Calculated properties

- ordered ScGa0.5Al1.5 in R-3m, rhombohedral: MACE-MPA-0 (machine-learned potential) single-crystal elastic constant C44 66.96 GPa, ν_VRH 0.224, longitudinal wave speed c_L in a polycrystal 7.077 km/s, S-wave velocity of the polycrystalline material 4.223 km/s, θ_D from elastic constants 530.7 K
- ordered Na0.5K0.5Se0.5S0.5 in P3m1, trigonal: GGA-PBEsol ΔH_f -0.80 eV/atom
- Mo3STe5 in P3m1: vdW-DF3-opt2 DOS near E_F (about ±0.2 eV) 0.411 states/eV per atom
- STi2 in P-3m1, trigonal: GGA-PBEsol (remark: doubtful) mean magnitude of the group velocity on the Fermi surface 2.188 10⁵ m/s, direction-averaged Drude plasma frequency 2.139 eV, intraband plasma frequency ω_p (E ∥ ab) 2.089 eV, orientationally averaged ρλ figure of merit 29.11 10⁻¹⁶ Ω m², basal-plane resistivity scaling figure of merit (ρ_0λ) 30.19 10⁻¹⁶ Ω m²
- Cd5S3Te2 in Imm2: GGA-PBEsol (remark: doubtful: the gap is so narrow that the bands may be inverted) harmonic mean of the directional hole effective masses 0.418 m0
- Au2C2FeMn3 in Pm, monoclinic: rev-vdW-DF2 (remark: doubtful: it includes the strain energy of another functional's geometry) ΔH_f -0.01 eV/atom
- Ag3RbTe2 in P-3m1, trigonal: WC (remark: doubtful: it relaxed to a cell whose proportions differ from the given one's by over 8%) lowest zone-centre optic mode frequency (negative when imaginary) 37.35 cm-1
- La2SrZn3 in P4/mmm, tetragonal: r2SCAN+SOC DOS near E_F (about ±0.2 eV) 0.758 states/eV per atom
- rock salt tantalum(II) oxide: MACE-MPA-0 (machine-learned potential) ΔH_f -1.31 eV/atom
- Ga2GdIr2 in I4/mmm, tetragonal: HSE06 hybrid DFT (remark: without LO-TO splitting) highest optical phonon frequency at Γ 260 cm-1
- LaNbO6Sr2 in C2/m, monoclinic: BEEF-vdW harmonic mean of the directional hole effective masses 3.545 m0
- SrLaAuSTe2 in Cmcm: r2SCAN meta-GGA cell volume per atom 29.4 A^3/atom
- CoGeHfMn in F-43m, cubic: r2SCAN meta-GGA (remark: without LO-TO splitting) highest optical phonon frequency at Γ 272 cm-1
- C2N2 (oxalonitrile) in Pbca, orthorhombic, at 1 GPa: RS-DDH calculated bandgap 8.06 eV
- ClH2K3 in P-3m1, trigonal: SevenNet-0 (machine-learned potential) bulk modulus B_0 16 GPa
- Cd2Se3Zn in I-4m2, tetragonal, at 1.5 GPa: PET-OMat-S+D3(BJ) (machine-learned potential) direction-averaged lattice contribution to the thermal conductivity at 300 K 3.890 W m⁻¹ K⁻¹, lattice contribution to the thermal conductivity normal to the c axis at 300 K 4.350 W m⁻¹ K⁻¹, directionally averaged lattice thermal conductivity at 300 K without isotope scattering 3.954 W m⁻¹ K⁻¹; vs expt.: Cd2Se3Zn (alloy, P63mc) at ambient pressure: thermal conductivity = 2.449 W/(m K) (295 K, photopyroelectric diffusivity and effusivity)